Simulation summary

Task: estimate the vdW-DF-cx result for trigonal Mg2SrF6 [P-31m, No. 162] (remark: without LO-TO splitting).
Answer: top zone-centre optical mode 446 cm⁻¹

Task: estimate the PBEsol+DMFT result for HfTiZn4Al2 [P-6m2].
Answer: computed electronic band gap 0.00 eV

Task: estimate the r2SCAN result for cubic ZrAg3NaSe4 [P-43m, No. 215].
Answer: crystallographic density Dx 4.970 g/cm³, avg. NN distance rNN 2.639 Å, a-axis length 6.315 Å and mean distance d_avg of the 4 nearest atoms from the Zr site 2.559 Å

Task: estimate the vdW-DF3-opt2 result for Sc4Au3Al [R-3m] (at 3 GPa).
Answer: atomic volume 18.7 Å3/atom

Q: What does LDA give for trigonal ZnAuLaP2 [P3m1, No. 156]?
A: The ΔHf is -0.77 eV atom⁻¹.

Task: estimate the HSE06 result for Bi2Ti4O11 [C2/m] (+1% uniaxial strain along [010]).
Answer: atomic volume 12.2 Å3/atom
As measured, unstrained Bi2Ti4O11 (C2/m) has a volume of 12.24 Å³/atom (diffraction).

Task: estimate the GFN1-xTB (tight binding) result for TiMoS3Se [P3m1] (remark: doubtful: it relaxed to a cell whose proportions differ from the given one's by over 8%).
Answer: computed electronic band gap 0.00 eV

Q: What does r2SCAN give for monoclinic Li2Au2YCa [Cm, No. 8]?
A: The mean nearest-neighbour (NN) distance of yttrium for a coordination number of 12 is 3.216 Å.